Simulation summary

Task: estimate the WC result for a neutral zirconium-site vacancy (V_Zr) (site 1 of 2) in Zr₂GeSiO₈ (I4̄) (pure-element reservoirs, 24-atom supercell) (remark: doubtful: it includes the strain energy of another functional's geometry).
Answer: energy of formation 17.15 eV

Q: What does PET-OMat-S (machine-learned potential) give for the B27 TiSi (100) surface (16.3 Å slab)?
A: The specific surface energy is 2.27 J/m^2.

Task: estimate the DFT (PBE) result for titanium incorporated on the tungsten sublattice (Ti_W) (next to 2 C and 4 N) in Nb₂W₂CN₃ (Pm) (on 1 of 6 sublattice sites).
Answer: density of states within about 0.4 eV of the Fermi energy 0.112 states/eV per atom

Q: What does PET-OMat-S (machine-learned potential) give for FeCo₃B₂ (Fmm2)?
A: The formation energy from the elements is -0.27 eV/atom.

Task: estimate the DFT (PBEsol) result for SnCSi₆ (Pm).
Answer: mass per unit volume 3.306 g/cm^3, nearest-neighbor distance averaged over all atoms 2.159 Å, length of lattice vector a 6.180 Å, lattice parameter b 3.749 Å, unit cell dimension c 6.487 Å and conventional unit-cell parameter β 90.18 degrees

Task: estimate the DFT (PBEsol) result for the Ag₃Cd (0001) surface (P6₃/mmc) (4.8 Å slab).
Answer: nearest-neighbor distance averaged over all atoms 2.882 Å, slab thickness d between the centres of the outermost atoms 2.549 Å and closest atom–atom distance 2.877 Å

Q: What does r2SCAN meta-GGA give for Ba2TiNbO6 (P4/mmm)?
A: The density of states within about 0.4 eV of the Fermi energy is 0.225 states/eV per atom.

Q: What does rev-vdW-DF2 give for a nanosheet of ScHO₂ (Cmc2₁) (N = 2 layers)?
A: The height difference Δz between the highest and lowest atoms is 12.76 Å and the mean spacing of neighbouring layers is 6.516 Å.

Q: What does PBEsol+D3(BJ) give for a sheet of 4H-SnS2 (P63mc) (2 layers)?
A: The VBM depth below vacuum is 6.77 eV.
Experimentally, SnS2 (P-3m1) has an ionisation energy of 6.44 eV (single crystal, 300 K, slight surface contamination, possible band bending, XPS).

Q: What does r2SCAN meta-GGA give for the ordered Mg₀.₅Zn₀.₅Se (101̄0) surface (R3̄m) (6.6 Å slab)?
A: The theoretical Eg (direct) is 1.169 eV.

Q: What does GLLB-SC give for marcasite-type OsP2 (Pnnm)?
A: The theoretical bandgap is 1.36 eV.
Experimentally, OsP2 (Pnnm) has an optical gap of 1.2 eV (ceramic, 298 K, diffuse reflectance).

Task: estimate the DFT-LDA result for a neutral P vacancy (site 5 of 7) in InAl6P7 (Cm) (42-atom cell).
Answer: theoretical ε(lowest unoccupied) − ε(highest occupied) 0.000 eV

Q: What does PET-MAD-S 1.6 (machine-learned potential) give for the (11-20) surface of Cd2Zn3S4Se (R3m) (5.9 Å film)?
A: The specific surface energy is 0.48 J/m^2.

Q: What does DFT (PBEsol) give for a neutral Co-on-Sc antisite (4-fold site) in ScCoTe (P-43m) (24-atom cell)?
A: The average outward displacement of the defect's nearest neighbors is -0.068 Å and the largest atomic shift in the host crystal is 0.217 Å.

Task: estimate the DFT (PBEsol) result for the ordered Zr₀.₅Hf₀.₅N (110) surface (P4/mmm) (9.0 Å slab).
Answer: E_vac − EF 2.21 eV

Q: What does r2SCAN meta-GGA give for a nanosheet of WSTe (R3m) (N = 2 layers) (remark: doubtful)?
A: The electron affinity (EA) is 5.82 eV.

Q: What does DFT-LDA give for ordered PtTe₁.₇₅S₀.₂₅ (P3m1) (remark: doubtful: it includes the strain energy of another functional's geometry)?
A: The energy of mixing ΔE_mix (reference states: PtS₂ and PtTe₂, both in space group P3̄m1) is 28.95 meV/atom.

Task: estimate the PBE+D3(BJ) result for a nanosheet of ordered GaTe₀.₅Se₀.₅ (P3m1) (N = 4 layers) (remark: doubtful).
Answer: VBM depth below vacuum 5.36 eV

Q: What does DFT (PBE) give for the ordered Ta₀.₂₅Nb₀.₇₅ (110) surface (Fm3̄m) (9.4 Å slab)?
A: The nearest-neighbor distance averaged over all atoms is 2.774 Å, the slab thickness d between the centres of the outermost atoms is 6.847 Å and the closest atom–atom distance is 2.763 Å.

Q: What does PBE+D3(BJ) give for the (11-20) surface of Li3As (P6/mmm) (9.0 Å film)?
A: The electron affinity (EA) is 2.71 eV.

Task: estimate the DFT (PBE) result for the (110) surface of IrCuAl2 (P4/mmm) (8.4 Å film) (remark: doubtful: it includes the strain energy of another functional's geometry).
Answer: specific surface energy 1.30 J/m^2

Task: estimate the DFT (PBEsol) result for the (11-20) surface of NaMoSO (R3m) (4.6 Å film).
Answer: E_vac − EF 2.90 eV

Q: What does PBE+D3(BJ) give for BiSb₃SeTe₅ (P1)?
A: The length of lattice vector a is 4.261 Å, the lattice parameter b is 4.261 Å, the unit cell dimension c is 19.89 Å, the mass per unit volume is 6.909 g/cm^3, the nearest-neighbor distance averaged over all atoms is 3.021 Å and the mean bond length at the Se site for 6-fold coordination is 3.006 Å.

Q: What does DFT (PBEsol) give for the ordered Zr₀.₅Ti₀.₅C (112̄0) surface (R3̄m) (4.8 Å slab)?
A: The nearest-neighbor distance averaged over all atoms is 2.156 Å, the slab thickness d between the centres of the outermost atoms is 3.122 Å and the closest atom–atom distance is 2.117 Å.

Q: What does DFT (PBE) give for carbon incorporated on the nitrogen sublattice (C_N) (site 1 of 2) in Li₄H₃ZnN₃ (Imm2) (16.7% C doping)?
A: The length of lattice vector a is 3.652 Å, the lattice parameter b is 10.55 Å, the unit cell dimension c is 4.819 Å and the average distance from the dopant atom to the nearest neighboring atom is 1.111 Å.

Q: What does r2SCAN+rVV10 give for the LiNbO3-type MgSiO₃ (112̄0) surface (4.8 Å slab)?
A: The theoretical bandgap is 4.00 eV.
Experiment gives bulk MgSiO3 (enstatite, Pbca) a band gap of 8.8 eV (300 K, normal-incidence specular reflectance).

Task: estimate the r2SCAN+D3(BJ)-ATM result for a neutral cadmium-site vacancy (V_Cd) (site 1 of 2) in Cd₂Zn₂S₃Se (P3m1) (pure-element reservoirs, 32-atom supercell) (remark: doubtful: it includes the strain energy of another functional's geometry).
Answer: energy of formation 4.28 eV

Task: estimate the optB88-vdW result for BaNCSCl (P2₁/m).
Answer: cell volume per atom 23.2 Å³/atom
In the lab, BaNCSCl (P21/m) shows a volume of 23.32 Å³/atom (diffraction).

Task: estimate the DFT (PBE) result for GaSc2SbSeTe5 (Pm).
Answer: mass per unit volume 5.275 g/cm^3, nearest-neighbor distance averaged over all atoms 2.814 Å, length of lattice vector a 7.290 Å, lattice parameter b 4.049 Å, unit cell dimension c 10.85 Å and conventional unit-cell parameter β 101.0 degrees

Q: What does DFT-LDA give for W substituting for Ta (site 2 of 3) in VTa3Si4 (Pmm2) (8.33% W)?
A: The density of states within about 0.4 eV of the Fermi energy is 0.458 states/eV per atom.

Task: estimate the rSCAN result for the NaYS₂ (112̄0) surface (R3̄m) (5.9 Å slab).
Answer: VBM depth below vacuum 4.77 eV

Task: estimate the DFT (PBEsol) result for the α-HgS (101̄0) surface (11.9 Å slab).
Answer: nearest-neighbor distance averaged over all atoms 2.360 Å, slab thickness d between the centres of the outermost atoms 12.50 Å and closest atom–atom distance 2.339 Å